DFT results

| compound | symmetry | system | functional | average volume per atom [Å3/atom] | expt. |
|---|---|---|---|---|---|
| phi-AgIn₂ | No. 140 | -1% biaxial strain in the (001) plane | DFT (PBEsol) | 21.5 | unstrained AgIn2 (I4/mcm): volume = 22.17 Å³/atom (diffraction) |
| AlSc₄InN₆ | No. 156 | - | DFT (PBEsol) | 10.9 | - |
| Rh₃Sn | No. 221 | - | vdW-DF3-opt1 | 15.1 | - |
| Y2S3 | C2/m | - | r2SCAN meta-GGA | 25.9 | Y2S3 (P21/m): volume = 23.57 Å³/atom (293 K, diffraction) |
| Zn₂ScPd₃ | No. 123 | - | r2SCAN meta-GGA | 15.2 | - |
| In₅N₄Sb | No. 82 | - | GFN1-xTB (tight binding) | 18.9 | - |
| zincblende InP | - | - | r2SCAN meta-GGA | 25.8 | volume = 25.41 Å³/atom (diffraction) |
| MgHg₂Zn₃Te₆ | No. 156 | -1.2% uniaxial strain along [0001] | DFT (PBEsol) | 30.8 | - |